formula & space group & case & theory & remark & result & experimental value \\
\hline
4H-CdI2 & P63mc & sheet, 1 layer & PBE+D3(BJ) & - & average nearest-neighbor distance ⟨dNN⟩ 3.006 Å; geometric thickness (center to center of the outermost atoms) 3.484 Å; lattice parameter a 4.242 Å & - \\
Ba2 Bi2 Hg1 & Ibam, No. 72 & - & PBE+D3 & - & volume 41 Å3/atom & - \\
Cd1 F4 Zn1 & Cmmm, No. 65 & (010) facet, 14.0 Å thick film & PET-OMAD-S+D3(BJ) (machine-learned potential) & - & specific surface energy 0.6 J/m2 & - \\
As1 Ga1 Ni1 Pd1 & Pmn21, No. 31 & (010) facet, 5.6 Å thick film & r2SCAN & - & average nearest-neighbor distance ⟨dNN⟩ 2.407 Å; film thickness (nucleus to nucleus) 4.614 Å; shortest interatomic contact 2.328 Å & - \\
Cd2ZnTe3 & Imm2 & (100) surface, 4.5 Å film & PBEsol & - & IP 5.4 eV & - \\
BP & - & (110) film, about 11 Å thick, with N for the outermost P & vdW-DF-C09 & - & electron affinity χ 4.7 eV & - \\
HfZrN2 & Pmmn & (100) surface, 7.9 Å film & PBEsol & - & vacuum work function 3.9 eV & - \\
Ge1 Sn1 Te2 & Cm, No. 8 & (010) facet, 6.4 Å thick film & HSE06@PBE & - & calculated band-gap energy 0.6 eV & - \\
Cd1 Mo1 O6 Te1 & P-421m, No. 113 & two-dimensional (2D) nanosheet, thickness of 2 layers & r²SCAN+rVV10 & - & calculated direct gap Eg,dir 3.519 eV & bulk Cd1 Mo1 O6 Te1 (tetragonal, P-421m): band gap = 3.59 eV \\
3R-WS2 & R3m, No. 160 & two-dimensional (2D) nanosheet, thickness of 5 layers & PBE+D3(BJ) & doubtful & IP 4.8 eV & WS2 (R3m): ionisation energy = 5.74 eV (film, 1 layer) \\
α-CdSO4 & - & S(Cd)[0], 24-atom host supercell & HSE06@PBE & doubtful & calculated max. energy gap near EF 2.002 eV & - \\
C1 N3 Zr4 & Cmmm, No. 65 & S(N) (site 2 of 2), site fraction 1/12 & PBE & - & energy of substitution 1.9 eV & - \\
Mo2 Nb1 Ta1 W2 & Amm2, No. 38 & - & PBEsol & - & density of states N(E) averaged over approximately EF ± 0.2 eV 0.479 states/eV per atom & - \\
Ba4 S1 Te3 & Pm-3m, No. 221 & - & PBEsol & - & ρ 5.054 g/cm³; average nearest-neighbor distance ⟨dNN⟩ 3.408 Å; lattice parameter a 6.817 Å; average distance between S and its 6 nearest neighbours 3.408 Å; average distance between Te and its 6 nearest neighbours 3.408 Å & - \\
B4 Co2 Mo1 & Immm, No. 71 & (001) facet, 12.4 Å thick film & PBEsol & - & density of states N(E) averaged over approximately EF ± 0.2 eV 0.416 states/eV per atom & - \\
Hf1 N2 V1 & P-6m2, No. 187 & (11-20) facet, 7.1 Å thick film & PBEsol & - & average nearest-neighbor distance ⟨dNN⟩ 1.992 Å; film thickness (nucleus to nucleus) 5.603 Å; shortest interatomic contact 1.956 Å & - \\
C1 Zr1 & - & (001)-cut slab, thickness t ≈ 12 Å & PBE & - & vacuum work function 4.1 eV & - \\
Ga2 Se1 Te1 & - & two-dimensional (2D) nanosheet & r2SCAN & doubtful & IP 5.8 eV & - \\
chalcopyrite ZnSnSb2 & - & (110) facet, 6.6 Å thick film & HSEsol & - & IP 4.9 eV & - \\
VTaC2 & P4/mmm & N substituting for C (next to 4 Ta and 2 V), 1 in 16 & PBEsol & - & density of states N(E) averaged over approximately EF ± 0.4 eV 0.493 states/eV per atom & - \\
ZrTiSe2Te2 & - & sheet & LDA & - & calculated HOMO-LUMO gap 0.000 eV & - \\
Ag2 Cd1 & Immm, No. 71 & - & optB88-vdW & - & volume 19 Å3/atom & - \\
Al5 As3 P2 & R3m, No. 160 & (11-20) facet, 8.0 Å thick film & PBE+D4 & doubtful: it includes the strain energy of another functional's geometry & specific surface energy 1.0 J/m2 & - \\
Br1 O1 Ti1 & Pmmn, No. 59 & two-dimensional (2D) nanosheet, thickness of 2 layers & r²SCAN+rVV10 & - & average nearest-neighbor distance ⟨dNN⟩ 2.197 Å; geometric thickness (center to center of the outermost atoms) 13.19 Å; mean interlayer distance 8.011 Å & - \\